Compound & Symmetry & System & Functional & Remark & Result & expt. \\
\hline
tetragonal FeCo2Sn & P4/mmm & - & PBEsol & - & incompressibility 173 GPa & - \\
Sr2Au2InGa5 & C2 & - & PET-OMat-S (machine-learned potential) & without LO-TO splitting & maximum zone-center phonon frequency (no LO-TO splitting) 185 cm⁻¹ & - \\
cubic palladium monotelluride & F-43m & - & PBEsol & - & heat of formation -0.11 eV atom⁻¹ & PdTe (P63/mmc): formation enthalpy = -9 kcal/mol (298 K) \\
tetragonal ZnScAlTe4 & I-4 & - & AM05 & doubtful: it includes the strain energy of another functional's geometry & heat of formation -0.52 eV atom⁻¹ & - \\
hexagonal MnMoP2 & P6_3/mmc & - & PBEsol & - & net magnetic moment μ 0.35 μ_B/atom & - \\
tetragonal ZnCdTe2 & P-4m2 & - & PBEsol & - & electron band mass 0.07 m_e & - \\
W3GaC2 & P63/mmc & -0.8% biaxial strain in the (0001) plane & r2SCAN & - & mean density of states in a window of roughly ±0.4 eV centred on E_F 0.593 states/eV per atom; E(ε) − E(0) 2.323 meV atom⁻¹; average in-plane stress (tensile positive) -3.512 GPa & - \\
monoclinic Li2GeTe3 & Cm & Cm order & PBEsol & - & electron band mass 0.18 m_e & - \\
monoclinic Sn4GeSi3 & Cm & -0.8% biaxial strain in the (001) plane & PBEsol & - & volume 26.9 Å3/atom & - \\
AlO & Imm2 & - & vdW-DF2 & - & volume 15.6 Å3/atom & - \\
tetragonal AgAuZnSiTe4 & I-4 & - & HSE06 & - & volume 29.7 Å3/atom & - \\
orthorhombic La2Pt & Pnma & - & r2SCAN & - & unit-cell parameter a 7.394 Å; lattice constant b 5.098 Å; unit-cell parameter c 9.201 Å; mass density 9.056 g cm⁻³; average nearest-neighbor distance ⟨d_NN⟩ 2.904 Å & - \\
orthorhombic NiPt3Se4 & Fmmm & - & AM05 & - & mean density of states in a window of roughly ±0.2 eV centred on E_F 0.502 states/eV per atom & - \\
trigonal ZrSeTe & P3m1 & - & r2SCAN+D3(BJ) & - & mass density 5.836 g cm⁻³; average nearest-neighbor distance ⟨d_NN⟩ 2.759 Å; unit-cell parameter a 3.886 Å; unit-cell parameter c 6.479 Å; shortest Zr nearest-neighbor distance 2.683 Å & - \\
hexagonal BaCo2Ge & P6_3/mmc & at 6 GPa & PBEsol & - & mean density of states in a window of roughly ±0.2 eV centred on E_F 1.239 states/eV per atom; spin polarisation near the Fermi level -57.73 %; maximum atom-resolved spin moment 0.641 μB; MAE (positive for easy axis) -0.068 meV atom⁻¹; magnetocrystalline anisotropy energy density (positive for an easy axis) -0.583 MJ/m³; orbital magnetic moment μ_L of the most magnetic species 0.028 μB & - \\
hexagonal V4ZnAlC2 & P-6m2 & +3% uniaxial strain along [1-100] & PBEsol & - & volume 11.9 Å3/atom & - \\
trigonal Hg6S4SeTe & P3m1 & -3% uniaxial strain along [11-20] & PBEsol & - & calculated energy band gap 0.00 eV & - \\
tetragonal perovskite monostrontium ruthenate & I4/mcm & - & optB86b-vdW & - & mean density of states in a window of roughly ±0.2 eV centred on E_F 0.509 states/eV per atom; spin polarisation near the Fermi level -20.38 %; maximum atom-resolved spin moment 1.169 μB & SrRuO3 (Pnma): ordered moment = 1.4 μB (for Ru, neutron powder diffraction) \\
monoclinic C3H5N3O4 & Cc & at 3 GPa & PET-MAD-S 1.6+D3(BJ) (machine-learned potential) & - & min. optical phonon freq. at Γ (imag. as negative) 73.55 cm⁻¹ & - \\
trigonal YSc4AlN6 & P3m1 & - & PBEsol & - & heat of formation -1.84 eV atom⁻¹ & - \\
orthorhombic Ga2AlB2As5 & Imm2 & - & MACE-MPA-0 (machine-learned potential) & - & polycrystalline shear modulus in the Voigt-Reuss-Hill approximation 35.86 GPa; Young's modulus E in the Hill approximation 92.05 GPa; VRH Poisson's ratio 0.283; theoretical Vickers hardness (H_v, empirical model) 5.415 GPa; longitudinal wave velocity of the polycrystalline aggregate 4.968 km s⁻¹; shear sound speed (polycrystalline) 2.731 km s⁻¹ & - \\
trigonal Nb3CrAl2B2 & P3m1 & on the lattice of Nb3CrAl2C2 & r2SCAN & - & elastic stiffness coefficient c33 306.9 GPa; elastic stiffness coefficient c44 155.9 GPa; VRH Poisson's ratio 0.246; longitudinal wave velocity of the polycrystalline aggregate 7.649 km s⁻¹; shear sound speed (polycrystalline) 4.442 km s⁻¹; Θ_D (elastic) 613.7 K & - \\
trigonal Mg2Cu & P-3m1 & - & r2SCAN & - & unit-cell parameter a 3.026 Å; unit-cell parameter c 13.85 Å; mass density 3.391 g cm⁻³; average nearest-neighbor distance ⟨d_NN⟩ 2.731 Å; shortest Cu nearest-neighbor distance 2.468 Å & - \\
Al & Fm-3m & - & EAM (force field) & - & longitudinal wave velocity of the polycrystalline aggregate 6.359 km s⁻¹; shear sound speed (polycrystalline) 3.084 km s⁻¹; Θ_D (elastic) 404.4 K & longitudinal speed of sound = 6260 m/s (from measured elastic properties), transverse speed of sound = 3100 m/s (fcc, 293 K), Debye temperature = 394 K (fcc) \\